First-principles data

According to GGA-PBEsol, HfGeSi2O8 (space group I-4m2) has an atomic volume of 10 Å3/atom.
According to PBE+D3(BJ), hexagonal NbSSe (space group P6̄m2) (P6̄m2 chemical order, 35% hetero-pairs) has an atomic volume of 19 Å3/atom.
Experimentally, Ti2O3 (R-3c) has a volume of 10.53 Å³/atom (diffraction). According to GGA-PBE, Th2S3-type Ti2O3 (space group Pnma) has an atomic volume of 9 Å3/atom.
According to MACE-MPA-0 (machine-learned potential), monoclinic hafnium ruthenium iridium oxide HfRu₂IrO₈ (space group C2/m) has an atomic volume of 11 Å3/atom.
At the PET-OMAD-S (machine-learned potential) level, rhombohedral barium lanthanum tantalum oxide Ba₂LaTaO₆ (space group R3̄) (P = 4 GPa) shows an atomic volume of 16 Å3/atom.
According to CHGNet 0.3.0 (machine-learned potential), tetragonal indium aluminum antimonide InAlSb₂ (space group P4̄m2) (P = 2 GPa) (remark: doubtful: it relaxed to a cell whose proportions differ from the given one's by over 8%) has an atomic volume of 32 Å3/atom.
According to MACE-MPA-0 (machine-learned potential), cubic LuGe₂TaO₆ (space group Fm3̄m) has an atomic volume of 14 Å3/atom.
According to PBE+D3(BJ), SnPtS4 (space group P2/m) has an atomic volume of 20 Å3/atom.
When CdS (P63mc) is measured, the volume is 25.12 Å³/atom (diffraction). According to MACE-MPA-0+D3(BJ) (machine-learned potential), wurtzite cadmium monosulfide (space group P6₃mc) has an atomic volume of 25 Å3/atom.
According to GGA-PBE, Hg2PF (space group R3m) (at 6 GPa) has an atomic volume of 19 Å3/atom.
At the PET-MAD-S 1.6 (machine-learned potential) level, cubic ruthenium silicide RuSi₂ (space group Fm3̄m) shows an atomic volume of 15 Å3/atom.
At the PET-OMAD-S (machine-learned potential) level, tetragonal Cu₂Zn intermetallic (space group I4/mmm) shows an atomic volume of 12 Å3/atom.
According to MACE-MPA-0 (machine-learned potential), orthorhombic hafnium zirconium selenide HfZr₂Se₆ (space group Immm) (remark: doubtful: it relaxed to a cell whose proportions differ from the given one's by over 8%) has an atomic volume of 23 Å3/atom.
According to AM05, hexagonal manganese ruthenium cobalt germanide Mn₂RuCoGe₂ (space group P6̄m2) has an atomic volume of 13 Å3/atom.
According to PET-OMat-S (machine-learned potential), orthorhombic hafnium vanadium oxide Hf₃VO₈ (space group Cmmm) has an atomic volume of 10 Å3/atom.
At the PW91 level, trigonal SiGe (space group P3m1) shows an atomic volume of 22 Å3/atom.